Calculated properties

cubic Na3Sb (Fm-3m), -1% uniaxial strain along [001]; TPSS; atomic volume 27 A^3/atom; vs observed: unstrained Na3Sb (P63/mmc): volume = 29.48 Å³/atom (diffraction)
trigonal tantalum vanadium carbide (Ta4V2C3) (#156); PET-OMAD-S (machine-learned potential); atomic volume 13 A^3/atom
tetragonal tantalum niobium silicide (TaNb2Si2) (#127); HSE06; atomic volume 16 A^3/atom
cubic MgScPdIn intermetallic (#216); LDA; atomic volume 18 A^3/atom
monoclinic Sb4Se4TeS (#10), ε_biax = -1.5% in the (001) plane; LDA; atomic volume 26 A^3/atom
trigonal MgPt3Ag2 intermetallic (#164); WC; atomic volume 16 A^3/atom
trigonal hafnium zirconium oxide (HfZrO) (#156); PBEsol; atomic volume 15 A^3/atom
tetragonal Ni2AuAl intermetallic (#123); LDA; atomic volume 12 A^3/atom
tetragonal Ni2Co3 intermetallic (#139); PET-OMat-S (machine-learned potential); atomic volume 11 A^3/atom
hexagonal Ca2NI (#194), ε_biax = +1% in the (10-10) plane; r2SCAN; atomic volume 23 A^3/atom
KMg2Cd2P3 (R-3m); HSE06; atomic volume 24 A^3/atom
In3Al2NSb4 (R3m); PBEsol; atomic volume 28 A^3/atom
rhombohedral rubidium lutetium chloride (Rb3LuCl6) (#148); WC; atomic volume 34 A^3/atom
trigonal WSi2C3 (#156); LDA; atomic volume 11 A^3/atom
hexagonal RuRh3 intermetallic (#194); r2SCAN; atomic volume 14 A^3/atom
orthorhombic hafnium molybdenum carbide (Hf3MoC4) (#65); MACE-MPA-0 (machine-learned potential); atomic volume 12 A^3/atom
Cs2SrZn2S4 (C2/m); PBEsol; atomic volume 27 A^3/atom
orthorhombic Nb5Mn intermetallic (#65); PBEsol; atomic volume 16 A^3/atom
monoclinic mercury molybdenum oxide (HgMoO4) (#15), ε_biax = +2.4% in the (100) plane; r2SCAN; atomic volume 14 A^3/atom; vs observed: unstrained HgMoO4 (C2/c): volume = 13.58 Å³/atom (diffraction)
monoclinic In2Ga2Te3Se3 (#8); PET-OMat-S+D3(BJ) (machine-learned potential); atomic volume 28 A^3/atom
orthorhombic MgGaAl intermetallic (#74); r2SCAN-L; atomic volume 18 A^3/atom
CaAg2In (P4/mmm); GAM; atomic volume 25 A^3/atom
monoclinic TeO2 (#5), ε_biax = +1.5% in the (100) plane; r2SCAN; atomic volume 16 A^3/atom; vs observed: unstrained TeO2 (P41212): volume = 14.70 Å³/atom (diffraction)
orthorhombic calcium oxide (CaO2) (#71); vdW-DF-cx; atomic volume 13 A^3/atom